Calculated properties

Compound & Symmetry & System & Theory & Remark & ΔEf [eV atom⁻¹] & experiment \\
\hline
In3GaSe3S & P3m1 & - & PBE+D4 & doubtful: it includes the strain energy of another functional's geometry & -0.52 & - \\
cubic perovskite potassium manganese fluoride & - & - & DFT-PBEsol & - & -2.60 & - \\
TlHg3O2 & Pmma & - & r2SCAN+rVV10 & doubtful: it includes the strain energy of another functional's geometry & -0.08 & - \\
InGa5P3Sb3 & Cm & - & PET-OMat-S (machine-learned potential) & - & -0.19 & - \\
zinc-blende Si0.5Ge0.5 & - & - & DFT (r2SCAN) & - & 0.01 & - \\
ScInGa2Se6 & P-3m1 & - & DFT-PBEsol & - & -0.71 & - \\
Hf2ZrTiO8 & P-4m2 & - & DFT (r2SCAN) & doubtful: it includes the strain energy of another functional's geometry & -3.66 & - \\
ordered IrGe0.125Si0.875 & Cm & - & WC & doubtful: it includes the strain energy of another functional's geometry & -0.67 & - \\
MgZnS2 & P-4m2 & - & MACE-MPA-0+D3(BJ) (machine-learned potential) & - & -1.18 & - \\
SrNi2As2 & P4/nmm & - & DFT-PBE & doubtful: it includes the strain energy of another functional's geometry & -0.63 & - \\
ScBa2TaO6 & P4/mmm & - & DFT (LDA) & doubtful: it includes the strain energy of another functional's geometry & -3.70 & - \\
AgCuAl & I4mm & - & DFT-PBEsol & - & -0.13 & - \\
gamma-silicon nitride & Fd-3m & - & MS2 & doubtful: it includes the strain energy of another functional's geometry & -0.96 & formation enthalpy = -776 kJ/mol (powder, oxide melt drop solution calorimetry) \\
MgCdHgO3 & Cmc2_1 & - & WC & doubtful: it includes the strain energy of another functional's geometry & -1.39 & - \\
GeSb2S4 & I-4m2 & - & PBE+SOC & doubtful: it includes the strain energy of another functional's geometry & -0.14 & - \\
YSc2AlN4 & Cmme & - & PET-OMAD-S+D3(BJ) (machine-learned potential) & - & -1.79 & - \\
Ge2Au2Te5 & P-3m1 & - & DFT-PBEsol & - & -0.06 & - \\
CoFe7N2 & P4/mmm & - & DFT-PBE & - & -0.03 & - \\
MgCu2Se2 & P-4m2 & - & PET-MAD-S 1.6 (machine-learned potential) & - & -0.59 & - \\
ordered Na1.5Li1.5Sb & P3m1 & - & DFT (r2SCAN) & doubtful: it includes the strain energy of another functional's geometry & -0.61 & - \\
ordered Sn0.5Ge0.5O & P4/nmm & - & DFT (LDA) & - & -1.43 & - \\
Ga3PAs2 & Imm2 & - & SevenNet-0 (machine-learned potential) & - & -0.38 & - \\
MoReSe4 & - & atomically thin sheet & SevenNet-0 (machine-learned potential) & - & -0.51 & - \\
Pb2NbZrO6 & P4/mmm & - & AM05 & doubtful: it includes the strain energy of another functional's geometry & -2.16 & - \\